According to GW (G₀W₀@r2SCAN), gallium carbide (Ga4C3) (R-3m, no. 166) (under biaxial strain of -1.6% in the (0001) plane) has a computed minimum vertical band gap of 2.155 eV.
According to PET-OMat-S (machine-learned potential), Cd2Mg2S3Se (Pmm2) has a mean atomic volume of 25.5 Å^3/atom.
At the MS-PBEl level, PdAuNiSn2 (P3m1) (+1% biaxial strain in the (10-10) plane, other dimensions held) shows a DOS within ~0.2 eV of EF of 0.406 states/eV per atom.
At the DFT-PBEsol level, neodymium lead nitride (Nd3PbN) (Pm-3m, no. 221) shows a ΔEf of -1.03 eV atom⁻¹.
According to DFT-r2SCAN, the Li-Sn compound Li3Sn (Fm-3m, no. 225) (pressure: 3 GPa) has a lowest q = 0 optical phonon frequency ν_opt (minus sign if imaginary) of 236.8 cm^-1.
According to DFT-r2SCAN, chromium boride (CrB3) (R-3m, no. 166) (remark: without LO-TO splitting) has a top zone-centre optical mode of 1009 cm^-1.
At the DD-r2SCANH level, sodium palladium hydride (Na2PdH6) (Fm-3m, no. 225) (+1% [001] uniaxial strain) shows a computed band gap of 5.09 eV.
At the DFT-HSE06 level, Au3NbSe2Te2 (Cmm2, no. 35) shows a computed minimum vertical band gap of 1.928 eV.
According to DFT-r2SCAN, In2C3N6 (C2/m) (+3% uniaxial strain along [100]) has an elastic strain energy of 1.757 meV atom⁻¹ and a uniaxial stress (tension positive) of 1.569 GPa.
At the MACE-MPA-0 (machine-learned potential) level, Sr4Ir4AlSnSi2 (I4mm, no. 107) shows a Hill-averaged shear modulus GH of 30.83 GPa, an E_Hill of 74.44 GPa, a highest Γ-point phonon frequency of the simulation cell of 303.1 cm^-1, a mixing enthalpy with respect to P4mm Sr2Ir2AlSi and P4mm Sr2Ir2SnSi of -0.527 meV atom⁻¹, a Hill-averaged Poisson ratio of 0.207 and a longitudinal wave speed cL in a polycrystal of 3.353 km/s.
At the MACE-MPA-0 (machine-learned potential) level, strontium nickel ruthenium germanide (SrNiRuGe2) (I-4m2, no. 119) (under biaxial strain of +1.5% in the (001) plane) shows an elastic strain energy of 2.676 meV atom⁻¹ and a direction-averaged in-plane stress σip (positive for tension) of 1.510 GPa.
According to r2SCAN+D3(BJ), MgP2O6 (C2/m) (on the lattice of MgAs2O6) has a lowest q = 0 optical phonon frequency ν_opt (minus sign if imaginary) of -437.6 cm^-1, an average ε∞ of 2.698 and a static refractive index n(0) averaged over directions of 1.643. When unstrained MgP2O6 (amorphous) is measured, the refractive index is 1.4974 (at 546.1 nm).
At the DFT-r2SCAN level, Au4Cd2Sn3BiSb2 (I-42m, no. 121) (remark: doubtful) shows a DOS within ~0.4 eV of EF of 0.351 states/eV per atom.
According to DFT-r2SCAN, RbBC (P63/mmc, no. 194) has a ΔEf of 0.34 eV atom⁻¹.
According to PET-MAD-S 1.6 (machine-learned potential), α-titanium (P63/mmc, no. 194) (under biaxial strain of -2.4% in the (10-10) plane) has a mean atomic volume of 17.1 Å^3/atom. Experimentally, unstrained Ti (P63/mmc) has a volume of 17.66 Å³/atom (diffraction).
At the TM level, the Mo-Pd compound MoPd2 (Immm, no. 71) shows a mean atomic volume of 14.7 Å^3/atom.